* Si11Ge (C2, no. 5): GGA-PBEsol calculated band gap 0.9 eV
* BaRh2Ge2 (I4/mmm), (101) surface, 7.9 Å film: HSE06 calculated band gap 0.0 eV
* CaMgAg2Au3 (C2): HSE12s calculated band gap 0.0 eV
* (100)-oriented β-AgAlO2 surface, 8.0 Å thin film: HSE06 calculated band gap 2.2 eV [expt.: bulk AgAlO2 (Pna21): band gap 2.95 eV (powder)]
* ScPd5Ag2 (I4/mmm, no. 139): HSE06 calculated band gap 0.0 eV
* TiHf6Zr2 (Amm2, no. 38): HSE06 calculated band gap 0.0 eV
* YInI6 (C2, no. 5), 2D slab, 3 layers thick: r2SCAN+D3(BJ) calculated band gap 2.0 eV
* AuInSn2 (R3m, no. 160): LDA calculated band gap 0.0 eV
* (001)-oriented Sn2Se3 surface (Pnma, no. 62), 7.1 Å thin film: GLLB-SC calculated band gap 1.4 eV
* (11-20)-oriented SrYPt2P2 surface (P-3m1, no. 164), 8.2 Å thin film: HISS calculated band gap 0.0 eV
* (010)-oriented Ga2S3 surface (Cm, no. 8), 7.3 Å thin film: HSE06 (remark: doubtful: the cells may differ in a second way, such as a distortion that only some of them made, so their differences needn't come from the stated change) calculated band gap 3.5 eV [expt.: bulk Ga2S3 (α): optical gap 3.42 eV (77 K)]
* Pd3Ag4 (Immm, no. 71): r²SCAN calculated band gap 0.0 eV
* Cd5HgS3TeSe2 (Cm, no. 8): HSE06 calculated band gap 1.1 eV
* V6Ga2CN (C2/m, no. 12): LDA calculated band gap 0.0 eV
* (10-10)-oriented Fe2CoNi3 surface (P-3m1, no. 164), 4.3 Å thin film: r2SCAN+SOC calculated band gap 0.0 eV
* YCuC (P42/mmc): r²SCAN calculated band gap 0.0 eV